At the CAM-B3LYP level, C6FCl2N3O6 [C2, No. 5] (P = 1.5 GPa) shows a calculated band-gap energy of 6.60 eV.

According to r2SCAN meta-GGA, Zn2SnSe4 [I-4, No. 82] has a lattice parameter a of 5.626 Å, a unit cell dimension c of 11.35 Å, a crystallographic density Dx of 5.227 g cm⁻³ and a nearest-neighbor distance averaged over all atoms of 2.479 Å.

According to HSE06 hybrid DFT, BeCuGaSe3 [Cc, No. 9] (+1% biaxial strain parallel to (001), zero out-of-plane strain) has a nearest-neighbor distance averaged over all atoms of 2.296 Å, a shortest bond length from Be to its first coordination sphere of 2.211 Å and a longest Be bond length in the first coordination shell of 2.305 Å.

At the r2SCAN meta-GGA level, C5Br8F4N2O [C2/c, No. 15] (remark: doubtful: it includes the strain energy of another functional's geometry) shows a heat of formation of 0.03 eV/atom.

At the DFT (PBEsol) level, Co3Ni2 [P4/mmm, No. 123] shows a lattice parameter a of 2.433 Å, a unit cell dimension c of 17.57 Å, a crystallographic density Dx of 9.387 g cm⁻³, a nearest-neighbor distance averaged over all atoms of 2.433 Å, a shortest bond length from Co to its first coordination sphere of 2.433 Å and a longest Co bond length in the first coordination shell of 2.470 Å.

According to DFT (PBEsol), NbWMo2 [Fm-3m, No. 225] (keeping the NbWCr2 lattice) has a mean density of states in a window of roughly ±0.2 eV centred on EF of 0.478 states/eV per atom.

At the WC level, InAl2 [P-3m1, No. 164] (-3% (0001) biaxial strain) shows a calculated band-gap energy of 0.00 eV.

At the r2SCAN meta-GGA level, Ba2OHI [P-1] (P-1 order with 57% unlike pairs) shows a crystallographic density Dx of 4.744 g cm⁻³, a nearest-neighbor distance averaged over all atoms of 2.728 Å, a lattice parameter a of 7.355 Å, a length of lattice vector b of 9.013 Å and a unit cell dimension c of 9.699 Å.

According to HSE06 hybrid DFT, Mg2Ge2P3As [C2, No. 5] has a calculated band-gap energy of 2.05 eV.

According to rev-vdW-DF2, PbSiP2 [P3m1, No. 156] has a calculated band-gap energy of 0.16 eV.

According to EAM (force field), FeCo9Ni2 [P3m1, No. 156] has a B0 of 177 GPa.

At the PET-OMat-S (machine-learned potential) level, Zr3Ni4Ge4 [Immm, No. 71] shows an atomic volume of 15.2 A^3/atom.

At the rMS-RPBEl level, Fe3CoMnNi [P4mm, No. 99] (-0.8% (001) biaxial strain) shows a net magnetic moment μ of 1.92 μB per atom.

At the vdW-DF2 level, BaAu2AlGa [Pmm2, No. 25] ([010], [001] shear strain component = +1.2%) shows a calculated band-gap energy of 0.00 eV.

At the rVV10 level, RhCuAl4 [C2/m, No. 12] shows a mean density of states in a window of roughly ±0.2 eV centred on EF of 0.307 states/eV per atom.

Measurements on Sc2Te3 (Fddd) find a volume of 29.41 Å³/atom (298 K, diffraction). According to DFT (PBEsol), Sc2Te3 [R-3c, No. 167] has an atomic volume of 29.2 A^3/atom.

According to DFT (PBEsol), GaSeTe [P1, No. 1] has a hole effective mass (harmonic mean over directions) of 0.232 m₀, a G_Hill of 20.32 GPa, a Young's modulus E in the Hill approximation of 51.16 GPa, a ν (Hill average) of 0.259 and a polycrystalline longitudinal sound velocity of 3.280 km/s.

At the r2SCAN meta-GGA level, KRbCd2Sb2Cl12 [C2, No. 5] (remark: doubtful) shows a hole effective mass (harmonic mean over directions) of 7.776 m₀.

At the r2SCAN meta-GGA level, BTl3Al3Sb7 [R3m, No. 160] shows a heat of formation of 0.12 eV/atom.

According to WC, In6PSb5 [Pmmm, No. 47] has a mean density of states in a window of roughly ±0.4 eV centred on EF of 0.520 states/eV per atom.

According to BEEF-vdW, Mg6RhPt5 [Cmmm, No. 65] (uniaxially strained by -3% along [010]) has a mean density of states in a window of roughly ±0.4 eV centred on EF of 0.278 states/eV per atom, a strain-induced change in total energy of 3.402 meV per atom and an axial stress under uniaxial loading (tensile positive) of -2.326 GPa.

According to v2-sregTM, Co3Cu2Pd2Ni [P-4m2] (on the lattice of Co3Pt2Pd2Ni) has a mean density of states in a window of roughly ±0.2 eV centred on EF of 0.982 states/eV per atom, a spin polarization near the Fermi level of -67.42 % and a largest on-site spin moment of 2.005 μB.

According to HSE06 hybrid DFT, SrCaAg2AsP [P-3m1, No. 164] (+1.5% (0001) biaxial strain) has a calculated band-gap energy of 0.51 eV.

According to r2SCAN+D3(BJ), demicheleite-(Br) (BiSBr) [Pnma, No. 62] has a CBM effective mass of 0.43 m₀.